Simulation summary

With r2SCAN+U, we obtain for LaCrSbO6 in No. 9 a mean combined spin moment of each Cr atom and the polarization it induces of 2 μB.
Calculations on La3AuS6 in No. 2 with r2SCAN+rVV10 yield a distance to the convex hull of 112 meV per atom, a cohesive energy Ec of 5.35 eV per atom, a mass per unit volume of 5.23 g/cm^3 and a formation enthalpy with spin-orbit coupling of -1.859 eV per atom.
With DFT (r2SCAN), we obtain for Mg2Pd3Cu in No. 123 a Re εr at 633 nm wavelength of -9.9 and an absorptive part ε2 of the complex permittivity for 633 nm light of 14.
With r2SCAN+rVV10, we obtain for C10H12O4 in No. 4 an E_f of -0.37 eV per atom.
With hybrid DFT (HSE06), we obtain for double perovskite Cs2AgInBr6 in Fm-3m a calculated lowest direct bandgap of 1.28 eV and a calculated band gap including spin-orbit coupling of 1.26 eV. In the lab, it shows an optical gap of 2.36 eV (powder, diffuse reflectance).
Calculations on CaPd2Sn in No. 59 with DFT (r2SCAN) yield a bulk elastic modulus of 50 GPa.
Calculations on Ra2LuBiO6 in Fm-3m with DFT (r2SCAN) yield a splitting of the top two valence bands of 0.00 eV.
With r2SCAN+U, we obtain for Fe2Ge3O8 in No. 12 an elastic tensor component C46 of -10.6 GPa.
With DFT (r2SCAN), we obtain for La4Zn3Sn in No. 166 a width of the photon-energy range with hyperbolic dispersion of 0.00 eV and a ⟨ε2^inter⟩ (800–2500 nm) of 36.
With r2SCAN+rVV10, we obtain for RbCd3Cl7 in No. 12 a calculated VBM–CBM gap of 3.22 eV.
Calculations on NaTaTeO6 in No. 163 with DFT (r2SCAN) yield an electron effective mass m* of 0.81 m₀.
Calculations on BiRhRuO6 in No. 102 with hybrid DFT (HSE06) yield a calculated lowest direct bandgap of 0.80 eV.
Calculations on ZnSnAsP in No. 9 with DFT (r2SCAN) yield an electron effective mass m* of 0.07 m₀.
Calculations on Ba2FeScO6 in No. 225 with r2SCAN+U yield a density-of-states mass of conduction electrons of 17 m₀, a 300 K effective density of conduction-band states NC of 1.7e+21 cm⁻³, a splitting between the lowest CB and the next like-spin CB of 0.00 eV, an effective mass (holes) of 2.3 m₀, a hole density-of-states effective mass of 6.7 m₀ and a NV (300 K) of 4.3e+20 cm⁻³.
With r2SCAN+U, we obtain for RbNa2Mn3(P2O7)2Cl in No. 15 a density-of-states mass of conduction electrons of 0.49 m₀, a 300 K effective density of conduction-band states NC of 8.5e+18 cm⁻³, a splitting between the lowest CB and the next like-spin CB of 0.53 eV, a hole density-of-states effective mass of 15 m₀, a NV (300 K) of 1.5e+21 cm⁻³ and an energy separation to the next valence band of the same spin of 0.00 eV.
Calculations on Ba3YFe2O9 in P-3m1 with r2SCAN+U yield a bare plasma frequency ωpl of 2.07 eV, an rms electron group velocity at EF of 3.76 ×10⁵ m/s, a ρ·λ of 44.4 ×10⁻¹⁶ Ω m², a lowest plasma frequency ωp of 2.06 eV, a maximum plasma energy ħω_p of 2.07 eV and a ρ0λ along the best axis of 43.9 ×10⁻¹⁶ Ω m².